CdF2 [Pnnm] / rev-vdW-DF2 (remark: doubtful) / atomic volume: 15.5 A^3/atom [measured: CdF2 (Fm-3m): volume = 13.03 Å³/atom (diffraction)]
ZrHfO4 [P-4m2] / GW (G₀W₀@PBEsol) / calculated smallest direct gap: 6.050 eV
MnCo7 [Cmm2], +3% uniaxial strain along [100] / MACE-MPA-0 (machine-learned potential) / energy difference ΔE with respect to the unstrained lattice: 5.496 meV/atom / tension-positive uniaxial stress: 5.079 GPa
WP2 [C2/m], +1.6% strain along [010], no Poisson relaxation / DFT (PBEsol) / mean nearest-neighbor separation: 2.388 angstrom / minimum first-shell coordination distance d_min of P: 2.200 angstrom / d_max from P to its first coordination shell: 2.765 angstrom
Al3InPAs3 [Pm], uniaxial strain ∥ [001]: -1.6% / DFT (PBEsol) / conduction-band effective mass: 0.27 mₑ
antifluorite Mg2Ge / DFT-LDA / atomic volume: 21.1 A^3/atom
AlGa3P4 [P3m1], in the unit cell of Ga3AlAs4 / r2SCAN meta-GGA / calculated smallest direct gap: 1.434 eV
CuAu-I-type MnPt, uniaxial strain ∥ [001]: +1% / DFT (PBEsol) (remark: doubtful: the run may have ended in a false, metastable or unconverged electronic or spin state) / average DOS within approximately ±0.4 eV of the Fermi level: 0.596 states/eV per atom / largest on-site spin moment: 3.441 μB / energy difference ΔE with respect to the unstrained lattice: 0.707 meV/atom / tension-positive uniaxial stress: 1.840 GPa [measured: unstrained MnPt (P4/mmm): ordered moment = 4.3 μB (for Mn, neutron diffraction)]
L11 NiCu / DFT-LDA / atomic volume: 10.4 A^3/atom
AlGaIn2P4 [P3m1] / PBE0@PBE / calculated band-gap energy: 2.09 eV [measured: Al0.25Ga0.25In0.5P (alloy, F-43m): band gap = 2.25 eV (disordered alloy, at direct-indirect crossover composition)]
Ti5Si3C [P63/mcm], biaxially strained by +0.5% in the (0001) plane / DFT (PBEsol) / a: 7.447 angstrom / c: 5.091 angstrom / D_calc: 4.558 g/cc / mean nearest-neighbor separation: 2.384 angstrom / minimum first-shell coordination distance d_min of C: 2.146 angstrom / d_max from C to its first coordination shell: 2.146 angstrom
HfZrTi2S8 [P3m1], +3% biaxial strain in the (0001) plane / PET-MAD-S 1.6+D3(BJ) (machine-learned potential) / energy difference ΔE with respect to the unstrained lattice: 18.36 meV/atom / mean biaxial stress (tension positive): 4.434 GPa